Benchmark for RbCuZrS3 (Cmcm)

### Band gap
| source | value | notes |
|---|---|---|
| r²SCANh | 1.46 eV | calculated |
| r²SCAN with its own U and V, on the r²SCAN structure | 1.43 eV | calculated |
| PBE+D3 | 0.58 eV | calculated |
| r2SCAN | 0.85 eV | calculated |
| PBE0 | 2.23 eV | calculated |
| LDA | 0.46 eV | calculated |
| HSE06, on the r²SCAN structure | 1.50 eV | calculated |
| AM05 | 0.55 eV | calculated |
| PBE | 0.63 eV | calculated |
| HSE06 with spin-orbit coupling, on the r²SCAN structure | 1.50 eV | calculated |
| PBEsol | 0.52 eV | calculated |
| HSE06 | 1.50 eV | calculated |
| PBEsol-1/2, on the r²SCAN structure | 2.10 eV | calculated |
| r²SCAN+D4 | 0.84 eV | calculated |
| expt. | 1.44 eV | diffuse reflectance |